Calculated properties

Crystal; Symmetry; Theory; Remark; Formation enthalpy [eV per atom]; experiment
cubic SbSnV6; Pm-3, No. 200; GGA-PBEsol; -; -0.19; -
rhombohedral BaIn2O4; R-3m, No. 166; MACE-MPA-0+D3(BJ) (machine-learned potential); -; -1.98; -
Ca2CoAu3; C2/m; GGA-PBEsol; -; -0.42; -
Sc4NiPt2Pd; R-3m; GGA-PBEsol; -; -0.97; -
orthorhombic GaRhSc; Pnma, No. 62; SevenNet-l3i5 (machine-learned potential); -; -0.88; -
monoclinic Bi2O8TaV; P2/c, No. 13; GGA-PBEsol; -; -2.10; -
monoclinic Nb2TaW6; C2/m, No. 12; PET-OMat-S (machine-learned potential); -; -0.06; -
tetragonal FePt3; P4/mmm, No. 123; rSCAN; not the ground state; -0.22; FePt3 (Pm-3m): formation enthalpy = -82.6 kJ/mol (give or take 0.024)
tetragonal GaMnV; I4mm, No. 107; MACE-MPA-0 (machine-learned potential); -; -0.25; -
KNp2Te6; Immm; r²SCAN; -; -1.06; -
rhombohedral Ag3Pt2Ti3; R-3m, No. 166; SevenNet-l3i5 (machine-learned potential); -; -0.23; -
trigonal Hf3Se7TaTe; P3m1, No. 156; MACE-MPA-0 (machine-learned potential); doubtful: it includes the strain energy of another functional's geometry; -1.14; -